* trigonal Al3PAsSb (space group P3m1, trigonal): PBEsol calculated minimum direct band gap 0.519 eV
* monoclinic NiVSbO6 (space group Cc, monoclinic): PBE (remark: not the ground state) maximum local spin moment 1.492 μB
* cubic RbTe2O6 (space group Fd-3m, cubic): r2SCAN mean density of states in a window of roughly ±0.4 eV centred on EF 0.058 states/eV per atom
* Mg2ZnO3 (space group P3m1), -1.6% biaxial strain in the (0001) plane: HSE06@PBE calculated band-gap energy 3.8 eV
* monoclinic GeSiO4 (space group P2_1, monoclinic), +0.8% uniaxial strain along [001]: PBEsol a 4.999 Å, b-axis length 5.036 Å, c-axis length 7.089 Å, ρ 3.065 g/cm^3, shortest center-to-vertex distance in the Si coordination polyhedron 1.619 Å, longest center-to-vertex distance in the Si coordination polyhedron 1.631 Å
* hexagonal InGaN2 (space group P-6m2, hexagonal): SCAN calculated minimum direct band gap 0.491 eV [observed: In0.5Ga0.5N (alloy, wurtzite, P63mc): band gap 1.75 eV (film, 295 K, optical absorption)]
* tetragonal Mg5Se4Te (space group I-4m2, tetragonal): HSE06 calculated band-gap energy 2.8 eV
* tetragonal Ge2SSe (space group P4/nmm, tetragonal): r2SCAN mean atomic volume 22 Å3/atom
* orthorhombic MgZnO2 (space group Cmmm, orthorhombic), -0.8% biaxial strain in the (001) plane: PET-OMAD-S (machine-learned potential) strain-induced change in total energy 0.603 meV atom⁻¹, average in-plane normal stress (+ tensile, − compressive) -0.955 GPa
* monoclinic MnCoSb2As2 (space group Pm, monoclinic), at 8 GPa: PBE magnetic moment per atom 0.1 μB per atom
* tetragonal GeSi5 (space group I-4m2, tetragonal), -0.75% biaxial strain in the (001) plane: HSE06@PBE calculated band-gap energy 1.1 eV
* rock-salt RbH (space group Fm-3m): PBEsol mean atomic volume 26 Å3/atom [observed: volume 27.35 Å³/atom (298 K, diffraction)]
* trigonal SiSn (space group P-3m1, trigonal): PBEsol ⟨vF⟩ 4.561 10⁵ m/s
* tetragonal Li2CdSiSe4 (space group I-4, tetragonal): PBEsol mean atomic volume 24 Å3/atom
* fluorite-type SiO2: WC (remark: doubtful: it includes the strain energy of another functional's geometry) energy difference ΔE with respect to the P1 phase 1141 meV atom⁻¹
* InGa2Sb2As (space group P3m1), +1% biaxial strain in the (11-20) plane, other dimensions held: PBEsol ⟨dNN⟩ 2.635 Å, shortest center-to-vertex distance in the In coordination polyhedron 2.648 Å, longest center-to-vertex distance in the In coordination polyhedron 2.757 Å
* trigonal Mo4SSe4Te3 (space group P3m1, trigonal), +1% biaxial strain in the (0001) plane: r2SCAN+rVV10 frequency of the lowest Γ-point optical mode (negative values denote imaginary frequencies) 16.09 cm-1
* orthorhombic TiMo3N2 (space group Imm2, orthorhombic), +0.75% shear strain between [010] and [100]: optB88-vdW mean density of states in a window of roughly ±0.2 eV centred on EF 0.379 states/eV per atom
* cubic Ag2PdAl (space group F-43m, cubic): revPBE mean atomic volume 17 Å3/atom
* cubic NaSn3 (space group Pm-3m, cubic): PBEsol ρ 6.150 g/cm^3, ⟨dNN⟩ 3.308 Å, a 4.678 Å, average distance from the Sn site to its 12 nearest neighbors 3.308 Å
* SnGe4SiN8 (space group C2/m), -1.2% biaxial strain in the (010) plane: PBE electron effective mass m* 0.20 m_e
* orthorhombic CrCS (space group Pmn2_1, orthorhombic): PET-MAD-S 1.6 (machine-learned potential) mean atomic volume 11 Å3/atom
* rhombohedral GeSi9 (space group R3m, rhombohedral), -1.5% biaxial strain in the (0001) plane: PBE mean atomic volume 20 Å3/atom
* tetragonal MoAl2 (space group I4/mmm, tetragonal): SevenNet-0 (machine-learned potential) elastic stiffness c11 142.3 GPa, elastic stiffness c12 92.31 GPa, elastic stiffness c13 113.0 GPa, elastic stiffness c33 231.7 GPa, elastic stiffness c44 29.49 GPa
* cubic perovskite BaTiO3, -2% uniaxial strain along [001]: GW (G0W0@PBE) calculated minimum direct band gap 3.162 eV [observed: unstrained BaTiO3 (Pm-3m): band gap 3.41 eV (thermal gap from high-temperature equilibrium conductivity (above 600 C), conductivity minimum vs PO2)]
* orthorhombic PdNiSi2 (space group Pmc2_1, orthorhombic), +2% uniaxial strain along [001]: PBE mean density of states in a window of roughly ±0.2 eV centred on EF 0.291 states/eV per atom
* trigonal CdHgSSe (space group P3m1, trigonal): Stillinger-Weber (force field) mean atomic volume 26 Å3/atom
* AlGa5Se6, two-dimensional crystal, +0.75% biaxial strain in its plane: HSE06@PBE calculated band-gap energy 2.5 eV
* orthorhombic HfGe2SiO8 (space group Pmm2, orthorhombic): PBE+D3(BJ) mean atomic volume 11 Å3/atom
* Ga2PAs (space group P3m1): SevenNet-0 (machine-learned potential) frequency of the lowest Γ-point optical mode (negative values denote imaginary frequencies) 51.83 cm-1
* InSbNi2O6 (space group R3), -2% biaxial strain in the (0001) plane: PBEsol out-of-plane strain normal to (0001) 2.359 %
* orthorhombic Na3PAs2I2 (space group Fmm2, orthorhombic): r2SCAN+rVV10 (remark: doubtful) electron effective mass m* 1.39 m_e